When AgCuAl2S4 (space group No. 82) is calculated with PBE+D3, the mean electron effective mass is 0.21 m_e.
We ran vdW-DF-cx on WTi2SnS8 (space group No. 12) (+2% [001] uniaxial strain, lateral dimensions fixed) and found that its density of states within about 0.4 eV of the Fermi level is 0.388 states/eV per atom.
When spinel ZnNi2O4 is calculated with DFT-PBEsol (remark: doubtful: the average over energy may be far from the value at the Fermi level itself, and can even change the other way), the spin polarisation near the Fermi level is 83.52 %.
When NbW3C2N2 (space group No. 25) is calculated with DFT-PBEsol, the volume is 10.3 Å³/atom.
Experiment gives WSe2 (P63/mmc) a Young's modulus of 258.6 GPa (monolayer). We ran rev-vdW-DF2 on 2H-WSe2 (space group P63/mmc) and found that its shear modulus (Hill average) is 37.75 GPa, its Young's modulus (Hill average) is 90.71 GPa, its elastic constant C11 is 191.6 GPa, its elastic constant C12 is 38.10 GPa and its elastic constant C13 is 11.50 GPa.
When BaPbO2S (space group No. 123) is calculated with RPBE, the calculated band gap is 0.00 eV.
We ran PET-OMAD-S (machine-learned potential) on ordered Ta0.5Nb0.5P (space group No. 44) ((001) biaxial strain, ε = +3%) (remark: without LO-TO splitting) and found that its highest zone-center phonon frequency is 371 cm-1.
When Ni2InSb (space group No. 31) (+5.4% [001]/[010] shear strain) is calculated with DFT-PBEsol, the mean distance to the nearest neighbour is 2.557 Å, the shortest distance from In to its first shell of neighbours is 2.603 Å and the longest distance from In to its first shell of neighbours is 2.916 Å.
We ran PBEsol+U on Ba3Ti2SnO9 (space group No. 65) (at 2.5 GPa) (remark: doubtful) and found that its mean electron effective mass is 1.39 m_e.
We ran PET-MAD-S 1.6 (machine-learned potential) on AgAu2Pt (space group No. 216) and found that its lowest optical phonon at the zone centre (negative if imaginary) is 83.09 cm⁻¹.
When TaWMo3P5 (space group No. 156) is calculated with DFT-PBEsol, the density of states within about 0.2 eV of the Fermi level is 0.393 states/eV per atom.
When LaPb2TaO6 (space group No. 25) is calculated with DFT-PBEsol (remark: doubtful), the hole mass (harmonic mean over directions) is 0.977 m_e.
We ran DFT-PBE on antifluorite Rb2S (space group Fm-3m) (-2% biaxial strain in the (001) plane) and found that its lowest optical phonon at the zone centre (negative if imaginary) is 79.41 cm⁻¹ and its mean electronic relative permittivity is 3.200.
Experiment gives unstrained SrPb3 (P4/mmm) a volume of 30.84 Å³/atom (diffraction). We ran DFT-r2SCAN on SrPb3 (space group No. 221) ((001) biaxial strain, ε = -1%) and found that its volume is 31.1 Å³/atom.
When ordered Cd0.5Zn0.5O (space group No. 123) (at 1 GPa) is calculated with r2SCAN+rVV10, the density is 7.348 g/cm³, the mean distance to the nearest neighbour is 2.099 Å and the mean distance from the Zn site to its 4 nearest neighbours is 1.968 Å.
When YAuCu4 (space group No. 216) is calculated with SevenNet-l3i5 (machine-learned potential), the bulk modulus is 122 GPa.